Computed values

formula, functional, volume [Å³ per atom], experiment
L12 VCo3, PET-OMat-S (machine-learned potential), 10.9, VCo3 (P6/mmm): volume 11.21 Å³/atom (diffraction)